First-principles data

Formula, Symmetry, System, Functional, Remark, Formation energy per atom [eV per atom], experiment
Na2SrGeS4, I-42m, -, PET-MAD-S 1.6 (machine-learned potential), -, -1.38, -
Sc2InN3, P4/mmm, -, DFT-LDA, doubtful: it includes the strain energy of another functional's geometry, -1.51, -
ordered Sn0.5Ge0.5O, P4/nmm, -, vdW-DF-cx, -, -1.28, -
Gd3Ni7P4, C2/m, -, PBE+U, -, -0.85, -
rutile TiO2, P42/mnm, -, GGA-PBEsol, doubtful: it includes the strain energy of another functional's geometry, -3.08, "formation enthalpy = -945 kJ/mol (rutile, 298 K)"
ordered KCl0.5Br0.5, Cm, -, GGA-PBEsol, -, -1.91, -
KLaRu2O6, P4/mmm, -, r2SCAN meta-GGA, doubtful: it includes the strain energy of another functional's geometry, -1.94, -
WFeCo2P2, Pmc21, -, GGA-PBE, -, -0.48, -
BiSb3S6, Cm, -, MACE-MPA-0+D3(BJ) (machine-learned potential), -, -0.38, -
TiHf2NbO8, P2, -, RPBE, doubtful: it includes the strain energy of another functional's geometry, -3.01, -
Ga5AlN5Sb, P3m1, -, vdW-DF, doubtful: it includes the strain energy of another functional's geometry, -0.53, -
V3PdCu3In, P4mm, -, DFT-LDA, -, 0.05, -
ordered NbAs0.25P0.75, Cc, "Cc-type order, 50% pairs of dissimilar atoms", GGA-PBE, doubtful: it includes the strain energy of another functional's geometry, -0.94, -
GeHf2C2Sn, P3m1, -, GGA-PBE, -, 0.13, -
Li6SiWTe8, P-42m, -, r2SCAN meta-GGA, doubtful: it includes the strain energy of another functional's geometry, -0.58, -
MgMnVO4, Cmcm, -, PBE+U, -, -2.45, -
YVSe4, P3m1, -, MACE-MPA-0 (machine-learned potential), doubtful: it includes the strain energy of another functional's geometry, -0.84, -
CrMnSe2, Imm2, -, MACE-MPA-0 (machine-learned potential), -, -0.35, -
Mo2PtNiSi4, Pm, -, GGA-PBEsol, -, -0.43, -
NbW, Pm-3m, -, r2SCAN meta-GGA, -, -0.04, -
HfZr2MoO8, P-4m2, -, r2SCAN meta-GGA, doubtful: it includes the strain energy of another functional's geometry, -3.33, -
Li2MgIn, Fm-3m, -, PBEsol+D3(BJ), -, -0.29, -
ordered Nb0.8Ta0.2N, R-3m, -, MACE-MPA-0 (machine-learned potential), -, -0.93, -
Hf4Mo2BN, P-3m1, -, GGA-PBE, -, -0.35, -
ordered GeS0.5Se0.5, P4/nmm, -, r2SCAN meta-GGA, -, -0.15, -
HgPbSSe, P3m1, -, rev-vdW-DF2, -, -0.24, -
WMoS2Te2, P-6m2, -, GGA-PBE, doubtful: it includes the strain energy of another functional's geometry, -0.42, -
Sn2Re2SeTe7, P3m1, -, r2SCAN+rVV10, -, 0.13, -
MoW2NbC4, Pmm2, -, MACE-MPA-0 (machine-learned potential), -, -0.13, -
zirconium silicate (ZrSiO4), F-43m, -, WC, doubtful: it includes the strain energy of another functional's geometry, -3.01, "ZrSiO4 (I41/amd): formation enthalpy = -2024 kJ/mol (298 K, NIST-JANAF thermochemical tables)"
normal spinel magnesium orthostannate, Fd-3m, -, GGA-PBE, -, -2.22, -
B1 indium nitride, -, unrelaxed symmetry: Cmcm, PET-OMAD-S (machine-learned potential), -, 0.15, InN (P63mc): formation enthalpy = -4.2 kcal/mol (298 K)